DFT results

With HSE12s, we obtain for AlSc₆N₇ in Immm (remark: without LO-TO splitting) a highest zone-center phonon of 752 cm⁻¹.
With DFT (PBEsol), we obtain for Ga₂Ti₆C in P-62m (remark: without LO-TO splitting) a highest zone-center phonon of 578 cm⁻¹.
With GAM, we obtain for ordered In₁.₅Ga₀.₅NAs in Cm (remark: without LO-TO splitting) a highest zone-center phonon of 466 cm⁻¹.
With hybrid DFT (HSE06), we obtain for NiSi₂P₃ in Imm2 (remark: without LO-TO splitting) a highest zone-center phonon of 536 cm⁻¹.
Calculations on Zr3Si4C7 in R3m with hybrid DFT (HSE06) (remark: without LO-TO splitting) yield a highest zone-center phonon of 875 cm⁻¹.
Calculations on SiH3Br in Cmc21 (at 1 GPa) with r2SCAN+D3(BJ) (remark: without LO-TO splitting) yield a highest zone-center phonon of 2316 cm⁻¹.
With HISS, we obtain for AuRh in P-6m2 (on the lattice of IrRh) (remark: without LO-TO splitting) a highest zone-center phonon of 283 cm⁻¹.
Calculations on Au₂BaSiTe₃Se in P1 (under uniaxial strain of -1.6% in the [100] direction) with DFT (r2SCAN) (remark: without LO-TO splitting) yield a highest zone-center phonon of 386 cm⁻¹.
Calculations on AuAl3P4 in P3m1 with GFN1-xTB (tight binding) (remark: without LO-TO splitting) yield a highest zone-center phonon of 427 cm⁻¹.
Calculations on ZrBaO₃ in I4/mcm ((001) in-plane biaxial strain of +3%) with DFT (PBEsol) (remark: without LO-TO splitting) yield a highest zone-center phonon of 769 cm⁻¹. In experiments on unstrained ZrBaO3 (cubic perovskite, Pm-3m), the highest zone-centre phonon is 516 cm⁻¹ (single crystal, infrared reflectivity with Kramers-Kronig analysis).
Calculations on BiIn₄Sb₃ in P-43m (under uniaxial strain of +1.6% in the [001] direction) with DFT (r2SCAN) (remark: without LO-TO splitting) yield a highest zone-center phonon of 167 cm⁻¹.
With DFT (r2SCAN), we obtain for LiSrP in P4/nmm (remark: without LO-TO splitting) a highest zone-center phonon of 412 cm⁻¹.
With PET-OMAD-S+D3(BJ) (machine-learned potential), we obtain for V₆Pb₂BaO₁₈ in C2 (remark: without LO-TO splitting) a highest zone-center phonon of 962 cm⁻¹.
Calculations on ordered Rh₂NiAl₀.₅In₂.₅ in I4/mmm with DFT (r2SCAN) (remark: without LO-TO splitting) yield a highest zone-center phonon of 256 cm⁻¹.
Calculations on Hf3ZrCN3 in Pm-3m (+0.8% biaxial strain in the (110) plane) with DFT (r2SCAN) (remark: without LO-TO splitting) yield a highest zone-center phonon of 564 cm⁻¹.
With CHGNet 0.3.0 (machine-learned potential), we obtain for In₇PAs₆ in R3m (under an applied pressure of 4 GPa) (remark: doubtful: it relaxed to a cell whose proportions differ from the given one's by over 8%; without LO-TO splitting) a highest zone-center phonon of 270 cm⁻¹.